{"compound": "Co2SbAsS2", "space_group": "P21", "system": "+1.6% biaxial strain in the (001) plane", "method": "GGA-PBE", "volume [Å³ per atom]": 16.0}
{"compound": "gallium monophosphide (GaP)", "space_group": "R-3m", "system": "-1.5% biaxial strain in the (0001) plane", "method": "GFN1-xTB (tight binding)", "volume [Å³ per atom]": 23.0, "observed": "unstrained GaP (F-43m): volume = 20.24 Å³/atom (diffraction)"}
{"compound": "AlGaB2N4", "space_group": "Amm2", "method": "MACE-MPA-0 (machine-learned potential)", "volume [Å³ per atom]": 8.3}
{"compound": "sodium metaniobate (NaNbO3)", "space_group": "Amm2", "method": "GGA-PBEsol", "volume [Å³ per atom]": 12.4, "observed": "NaNbO3 (Pbcm): volume = 11.88 Å³/atom (diffraction)"}
{"compound": "In5As4Sb", "space_group": "Cm", "method": "PBE+D3", "volume [Å³ per atom]": 30.6}
{"compound": "rock-salt lead monotelluride", "system": "at 2 GPa", "method": "LDA", "volume [Å³ per atom]": 30.9, "observed": "PbTe (Fm-3m) at ambient pressure: volume = 33.90 Å³/atom (diffraction)"}
{"compound": "CuBiTe2", "space_group": "R-3m", "system": "at 3 GPa", "method": "r²SCAN", "volume [Å³ per atom]": 25.7}
{"compound": "ZrWC2", "space_group": "P-6m2", "method": "r²SCAN", "volume [Å³ per atom]": 11.7}
{"compound": "antifluorite dipotassium sulfide", "method": "r2SCAN+D3(BJ)", "volume [Å³ per atom]": 33.0, "observed": "volume = 33.65 Å³/atom (diffraction)"}
{"compound": "rock-salt lanthanum mononitride", "space_group": "Fm-3m", "method": "r²SCAN", "volume [Å³ per atom]": 18.6, "observed": "volume = 18.50 Å³/atom (diffraction)"}
{"compound": "gray tin (elemental tin)", "system": "+0.75% biaxial strain in the (001) plane", "method": "GFN1-xTB (tight binding)", "volume [Å³ per atom]": 34.6, "observed": "unstrained Sn (Fd-3m): volume = 34.19 Å³/atom (diffraction)"}
{"compound": "In3AlN2P2", "space_group": "P3m1", "method": "GGA-PBEsol", "volume [Å³ per atom]": 18.6}